Q: What does LDA (VWN) give for Sc$_2$InN$_3$ [C2/m] (C2/m order with 50% unlike pairs)?
A: The calculated band gap E$_g$ is 0.90 eV.

Q: What does r2SCAN+D3(BJ) give for LiC [Immm]?
A: The calculated band gap E$_g$ is 3.70 eV.

Q: What does GW (G0W0@PBE) give for β-NaS (+1% biaxial strain in the (0001) plane)?
A: The calculated band gap E$_g$ is 3.01 eV.

Task: estimate the HSE06@PBE result for ordered Ge$_{0.5}$Si$_{0.5}$O$_2$ [Ima2] (at 6 GPa).
Answer: calculated band gap E$_g$ 6.03 eV

Task: estimate the vdW-DF-cx result for PdAg$_3$Cu$_2$Sn$_2$ [Pm].
Answer: calculated band gap E$_g$ 0.00 eV

Q: What does r2SCAN give for cubic perovskite RbGeI$_3$?
A: The calculated band gap E$_g$ is 0.56 eV.

Q: What does HSEsol give for KZnBi [P4/nmm]?
A: The calculated band gap E$_g$ is 0.00 eV.

Q: What does r2SCAN give for NiAg$_2$ [Immm]?
A: The calculated band gap E$_g$ is 0.00 eV.

Q: What does PW91 give for CsCNS [Pnma] (+3.6% shear strain between [010] and [001])?
A: The calculated band gap E$_g$ is 4.21 eV.

Task: estimate the PBEsol result for HfO$_2$ [Pca2$_1$] (+3% biaxial strain in the (001) plane).
Answer: calculated band gap E$_g$ 4.34 eV
Measurements on unstrained HfO2 (P21/c) find a band gap of 5.9 eV.

Q: What does TPSS give for TiMoSi2 [Pmm2] (+1.5% biaxial strain in the (001) plane)?
A: The calculated band gap E$_g$ is 0.00 eV.

Q: What does B3LYP give for ordered Ga$_{0.5}$Sc$_{0.5}$N [P3m1]?
A: The calculated band gap E$_g$ is 2.50 eV.

Task: estimate the PBE+D4 result for wurtzite AlN (+3.6% biaxial strain in the (0001) plane).
Answer: calculated band gap E$_g$ 3.53 eV
In experiments on unstrained AlN (2H, P63mc), the band gap is 6.2 eV (300 K).

Q: What does GW (G0W0@PBE) give for GaAlN2 [P4/mmm] (-3% uniaxial strain along [001])?
A: The calculated band gap E$_g$ is 1.89 eV.

Q: What does HSE06@PBE give for cubic CsPbBr3 [Pm-3m]?
A: The calculated band gap E$_g$ is 2.11 eV.

Task: estimate the HSE06 result for Ba$_2$SnTiO$_6$ [P4mm].
Answer: calculated band gap E$_g$ 3.76 eV

Q: What does GLLB-SC give for ordered InGa$_{0.5}$Al$_{0.5}$S$_3$ [P-6m2] (at 0.5 GPa)?
A: The calculated band gap E$_g$ is 1.38 eV.

Q: What does HSE06 give for Cs$_2$CdPbBr$_6$ [Fm-3m] (-2% biaxial strain in the (001) plane)?
A: The calculated band gap E$_g$ is 2.53 eV.

Q: What does PBE give for Ta3SbO10 [P4mm]?
A: The calculated band gap E$_g$ is 0.81 eV.

Task: estimate the PW91 result for SrPbZrTiO$_6$ [Pmm2] (+3% uniaxial strain along [001], other dimensions held).
Answer: calculated band gap E$_g$ 2.27 eV

Task: estimate the HSE06 result for TaTe4 [P4/mcc] (-2.4% biaxial strain in the (001) plane).
Answer: calculated band gap E$_g$ 0.00 eV
Experimentally, unstrained TaTe4 (P4/mcc) has a band gap of 0 eV (metallic, no gap).

Task: estimate the PBEsol result for HfNb$_5$N$_6$ [R32].
Answer: calculated band gap E$_g$ 0.00 eV

Task: estimate the HSE03 result for a freestanding sheet of SnPtS$_2$Se$_2$.
Answer: calculated band gap E$_g$ 1.91 eV

Q: What does PBEsol give for Zn4Se2STe [Pm] (-1.5% biaxial strain in the (010) plane)?
A: The calculated band gap E$_g$ is 0.87 eV.